PET-OMat-S (machine-learned potential) run on Ir₃PtCoNi [Pm, #6], 1 + 1 superlattice finished: formation enthalpy = 0.08 eV atom⁻¹
SCAN+rVV10 run on cubic perovskite barium zirconium oxide finished: average volume per atom = 14.7 Å3/atom [observed: volume = 14.73 Å³/atom (diffraction)]
DFT (PBEsol) run on YCoFeGe₂ [I4̄m2, #119] finished: formation enthalpy = -0.62 eV atom⁻¹
r2SCAN meta-GGA run on Zr₂PtCo₃Ge₄ [P4̄m2, #115] finished: electronic density of states near the Fermi level (within about 0.4 eV) = 0.507 states/eV per atom
HSE06 hybrid DFT run on CsKCAs2 [C2/m], 2 + 2 superlattice finished: average distance from K to the nearest atom = 3.058 angstrom, average distance from Cs to the nearest atom = 3.338 angstrom
HSE06 hybrid DFT run on CsKBa₂Sb₂ [P3̄m1, #164], 1 + 1 superlattice finished: bulk elastic modulus = 22 GPa
r2SCAN-L run on Y₂RuZnB [P4/mmm, #123] (remark: doubtful: it includes the strain energy of another functional's geometry) finished: formation enthalpy = -0.33 eV atom⁻¹
HSE06 hybrid DFT run on ScInSe₂ [R3m, #160] (remark: doubtful: it includes the strain energy of another functional's geometry) finished: formation enthalpy = -1.33 eV atom⁻¹
WC run on AgPtCu₂ [P2/m, #10], 1 + 1 superlattice finished: average volume per atom = 13.9 Å3/atom
DFT (PBEsol) run on TaMoN [P4/nmm, #129] finished: average volume per atom = 12.2 Å3/atom [observed: volume = 12.34 Å³/atom (diffraction)]
DFT-LDA run on PbSnSe₂, nanosheet (remark: doubtful) finished: electron affinity (EA) = 5.18 eV
DFT (PBEsol) run on CdPbAs₂ [I4̄2d, #122] finished: average volume per atom = 29.5 Å3/atom
DFT (PBEsol) run on Zn₄S₂SeTe [I4̄, #82] finished: average volume per atom = 22.0 Å3/atom
DFT-LDA run on InSnCu₂ [P3̄m1, #164], 4 + 4 superlattice finished: electronic density of states near the Fermi level (within about 0.4 eV) = 0.360 states/eV per atom
SevenNet-l3i5 (machine-learned potential) run on ZrSnS₂Se₂ [Cc, #9] finished: bulk elastic modulus = 31 GPa
MACE-MPA-0 (machine-learned potential) run on NiCuSn4 [P4/mmm] finished: formation enthalpy = -0.06 eV atom⁻¹